First-principles data

crystal, symmetry, system, functional, remark, result, experimental value
Sb2Se3 (antimony selenide), No. 43, -, r2SCAN meta-GGA, -, mean atomic volume 30.2 Å^3/atom, Sb2Se3 (Pnma): volume 27.09 Å³/atom (diffraction)
indium gallium telluride (InGa2Te2), No. 160, -, DFT-LDA, -, average DOS within approximately ±0.2 eV of the Fermi level 0.322 states/eV per atom, -
silver cadmium chloride (AgCdCl3), No. 12, -, r2SCAN meta-GGA, -, "direction-averaged optical dielectric constant 3.531; n_avg (long-wavelength limit, mean over directions) 1.879", -
copper zinc aluminum telluride (CuZn2AlTe4), No. 121, -, rVV10, -, computed VBM–CBM gap 0.77 eV, -
copper molybdenum bromide (Cu2MoBr6), No. 148, +2.4% biaxial strain in the (0001) plane, rVV10, -, average DOS within approximately ±0.2 eV of the Fermi level 0.564 states/eV per atom; DOS spin polarization near E_F 97.73 %; maximum site-projected spin moment 1.803 μB; strain energy E_s 5.466 meV atom⁻¹; average of the two in-plane principal stresses (tension taken as positive) 1.274 GPa, -
Sr3SeTe2, No. 164, -, DFT (PBEsol), -, static dielectric constant κ 11.7, -
trigonal BaSi2, P-3m1, -, DFT (PBEsol), -, average DOS within approximately ±0.2 eV of the Fermi level 0.366 states/eV per atom; average electron speed at the Fermi level 5.920 10⁵ m/s; free-carrier plasma energy averaged over all directions 4.047 eV; in-plane Drude plasma frequency 4.335 eV; c-axis unscreened plasma energy 3.401 eV; mean ρ_0 × λ over crystal directions 20.99 10⁻¹⁶ Ω m², -
iron cobalt germanide (Fe2CoGe), No. 123, +0.5% biaxial strain in the (100) plane, HSE06 hybrid DFT, -, mean atomic volume 12.9 Å^3/atom, -
ordered Mg0.5Zn0.5RhN, No. 123, -, r2SCAN meta-GGA, -, E_f -0.07 eV per atom, -
Ga2Se3 (gallium(III) selenide), No. 9, on the lattice of Ga2S3, r2SCAN meta-GGA, doubtful: two programs disagree under PBEsol, average distance from each atom to its closest neighbor 2.335 Å, -
K3MgCuBiO6, No. 5, -, HSE06 hybrid DFT, -, maximum site-projected spin moment 0.760 μB, -
ordered CsMg0.5Cd0.5As, No. 115, -, mBJ, -, hole effective mass (harmonic mean over directions) 0.678 m0, -
NaGdSe2, R-3m, -1.6% biaxial strain in the (0001) plane, PBEsol0, without LO-TO splitting, highest-frequency Γ mode without LO–TO splitting 196 cm⁻¹, -
Li2GaBS4, No. 82, -, PBEsol0, -, computed VBM–CBM gap 4.59 eV, -
ordered CaSn0.5Ge0.5Se2, No. 10, -1.5% biaxial strain in the (001) plane, AK13, -, computed minimum direct energy gap 1.887 eV, -
zinc blende Si0.5Ge0.5, No. 216, +1.2% shear strain between [001] and [110], Tersoff (force field), -, strain energy E_s 0.666 meV atom⁻¹; σ_shear 0.836 GPa, -
platinum lead bismuth oxide (PtPbBiO6), No. 149, +1.2% biaxial strain in the (0001) plane, r2SCAN+rVV10, -, average DOS within approximately ±0.2 eV of the Fermi level 0.312 states/eV per atom, -
RbSr2O6At, No. 148, -, r2SCAN meta-GGA, -, static dielectric constant κ 9.1, -
ordered CdS0.5Te0.5, No. 115, +1.2% uniaxial strain along [100], DFT-LDA, -, mean atomic volume 28.4 Å^3/atom, -
barium tin sulfide (Ba5SnS6), No. 12, -, r2SCAN meta-GGA, -, mean atomic volume 31.8 Å^3/atom, -
intermetallic TiCu, No. 51, -, PBEsol+DMFT, -, computed VBM–CBM gap 0.00 eV, -
TiPt3S6Te2, P3m1, -, r2SCAN+D3(BJ), -, magnetic moment per atom 0.04 Bohr magnetons per atom, -
NiCo2GeSi2, P4mm, on the lattice of RuCo2GeSi2, r2SCAN meta-GGA, -, minimum optical phonon frequency ω_min at the Γ point (imaginary modes negative) 73.04 cm⁻¹, -
gadolinium bismuth oxide (Gd2BiO2), No. 139, +0.5% uniaxial strain along [001], DFT (PBEsol), -, mean atomic volume 20.3 Å^3/atom, -
ZrSnC2, P3m1, -, HSE06 hybrid DFT, doubtful, CBM effective mass 0.51 m0, -
OsPt4, I4/m, -, SevenNet-l3i5 (machine-learned potential), -, mean atomic volume 15.3 Å^3/atom, -
Ti6BP2, No. 189, -, HSE06 hybrid DFT, -, computed VBM–CBM gap 0.00 eV, -
rubidium zinc phosphide (RbZnP), No. 194, -, SCAN, doubtful, CBM effective mass 0.18 m0, -
Cs2SrI3Cl, No. 71, -, r2SCAN+D4, doubtful, hole effective mass (harmonic mean over directions) 1.851 m0, -
GaB2P3, No. 44, -, DFT (PBEsol), -, minimum optical phonon frequency ω_min at the Γ point (imaginary modes negative) 135.4 cm⁻¹, -
Zn3SeTeS, Cc, -, r2SCAN meta-GGA, doubtful, hole effective mass (harmonic mean over directions) 0.302 m0, -
potassium lead hafnium telluride (K2PbHfTe4), No. 10, at 1 GPa, HSE06 hybrid DFT, -, mean atomic volume 34.2 Å^3/atom, -